Simulation summary

Formula; Space group; Case; Theory; Remark; Result; lab value
(11-20) NbSi2C3 surface; No. 156; 9.4 Å thick film; PBEsol; -; γ_surf 2.14 J/m2; -
Ag2AuSn; No. 156; point defect Cd(Ag) (next to 9 Ag and 3 Sn), 5.56% Cd doping; PBEsol; -; "lattice parameter along the a axis 3.033 Å; c 9.510 Å; average distance from the impurity site to the 12 nearest atoms 3.040 Å; change in cell volume per atom 0.704 %"; -
YTaGa6; I4mm; (100) surface, 10.0 Å film; r2SCAN; doubtful: it includes the strain energy of another functional's geometry; γ_surf 1.14 J/m2; -
titanium(III) oxychloride; No. 59; isolated sheet, layer count 1; r2SCAN+D3(BJ); -; density of states within about 0.2 eV of the Fermi energy 0.512 states/eV per atom; -
NbCoPb; No. 216; -; MACE-MPA-0 (machine-learned potential); -; "G_H 68.88 GPa; VRH Young's modulus 182.3 GPa; elastic constant C11 291.0 GPa; elastic constant C12 112.0 GPa; elastic constant C44 57.76 GPa"; -
(001) FeCo2 surface; No. 139; 15.9 Å thick film; PBEsol; -; WF 4.72 eV; -
(110) zincblende cadmium telluride surface; -; 13.8 Å thick film; r2SCAN; doubtful: it includes the strain energy of another functional's geometry; γ_surf 0.27 J/m2; -
zirconium diboride; No. 65; -; PBE; -; density of states within about 0.4 eV of the Fermi energy 0.097 states/eV per atom; -
alpha-Ti; P63/mmc; Hf substituting for Ti, under +1.6% of biaxial strain in the (0001) plane, 1 in 36; PBEsol; -; "lattice parameter along the a axis 2.943 Å; c 4.557 Å; average distance from the impurity site to the 12 nearest atoms 2.932 Å; change in cell volume per atom 0.511 %"; -
VNb2TaO8; No. 35; point defect Va(O)[0] (site 4 of 4), calculated in a cell of 24 atoms; WC; -; "density of states within about 0.4 eV of the Fermi energy 0.477 states/eV per atom; spin polarisation in the vicinity of the Fermi level 24.70 %; total spin magnetic moment of the cell 5.905 μB; largest on-site spin moment 2.502 μB"; -
HfZrN; No. 65; -; SevenNet-0 (machine-learned potential); -; volume 16.0 Å^3/atom; -
WSiC2; No. 160; -; PBE; -; "lattice parameter along the a axis 3.110 Å; c 16.87 Å"; -
lanthanum copper oxyselenide; No. 129; -; MACE-MPA-0 (machine-learned potential); -; volume 18.4 Å^3/atom; volume 18.19 Å³/atom (diffraction)
(110) TiWGe2Si2 surface; No. 22; 4.1 Å thick film; PBEsol; -; "mean nearest-neighbour distance 2.448 Å; distance between the top and bottom atomic planes of the slab 3.324 Å; shortest nearest-neighbor distance 2.336 Å"; -
(11-20) GaAl3N4 surface; No. 156; 4.7 Å thick film; PBE+D4; -; IP 5.45 eV; -
C54 titanium disilicide; No. 70; -; LDA; doubtful: it includes the strain energy of another functional's geometry; formation energy per atom -0.62 eV/atom; formation enthalpy -160 kJ/mol (mass spectrometry)